First-principles data

- hexagonal vanadium diboride, (10-11) surface plane, 7.8 Å thick film: HSE06 calculated energy gap 0.00 eV; vs experimental value: bulk VB2 (P6/mmm): band gap 0 eV (a metal, no gap)
- Ga1 Mo1 O3 in C2/c, (001) surface plane, 7.8 Å thick film: PBEsol (remark: not the ground state) calculated energy gap 0.00 eV
- Au6 Co1 Mn1 Pd1 in Cm: HISS calculated energy gap 0.00 eV
- ordered Mg0.75Zn0.25Au in P4/mmm, (110) surface plane, 6.9 Å thick film: r²SCAN calculated energy gap 0.00 eV
- SrAg2GeSi in I4mm, (100) surface, 4.4 Å film: rev-vdW-DF2 calculated energy gap 0.00 eV
- Al2 Au1 Sc3, (110)-oriented film, around 10 angstroms thick, outermost aluminum swapped out for indium: HISS+SOC calculated energy gap 0.00 eV
- ordered NiS0.5Se1.5 in C2/m: rev-vdW-DF2 calculated energy gap 0.00 eV
- Pt1 Rh2 Sc3 in P4/mmm: HSE12 calculated energy gap 0.00 eV
- S5 Te1 Zr3 in P31m, 2D form, number of layers: 2: HISS calculated energy gap 1.80 eV
- Rh2WO6 in P42/mnm, (001) surface, 13.5 Å film: BLYP calculated energy gap 0.00 eV
- Ag1 As2 Sc1 in P4/nmm: HSEsol calculated energy gap 0.00 eV
- Au1 Bi1 Sr1 in P-6m2: r²SCAN calculated energy gap 0.00 eV
- BaIrNiZn in R3m: HSE06 calculated energy gap 0.00 eV
- Ca2 Cu3 O5 in Cmmm, (100) surface plane, 7.7 Å thick film: HISS calculated energy gap 0.00 eV
- magnesium oxide in P6_3mc, (11-20) surface plane, 6.5 Å thick film: r²SCAN calculated energy gap 3.60 eV; vs experimental value: bulk MgO (phase not stated): band gap 7.8 eV (bulk value, approximate)
- K2PdS2 in Pbam, (100) surface, 6.8 Å film: HSE06 calculated energy gap 2.15 eV
- Al1 Cu2, (001)-oriented film, around 11 angstroms thick, outermost aluminum swapped out for tin: HISS calculated energy gap 0.00 eV
- In1 Pd7 Sb2 in I4/mmm: HSE06 calculated energy gap 0.00 eV
- Rb2PdH2 in I4/mmm: TASK calculated energy gap 2.39 eV
- α-TiPt, (110) surface plane, 4.7 Å thick film: HSE06 calculated energy gap 0.00 eV
- Co2 Ga2 Sn1 in P-3m1, (0001) surface plane, 4.9 Å thick film: HSE06 calculated energy gap 0.00 eV
- Hg2 O1 Rb4 in C2/m, (110) surface plane, 12.4 Å thick film: vdW-DF3-opt2 calculated energy gap 0.00 eV
- Sc2AlInN4 in Pm: GAM calculated energy gap 2.39 eV
- Ag1 Ba4 Li3 Pd4 Zn4 in R3m: HSE06 calculated energy gap 0.00 eV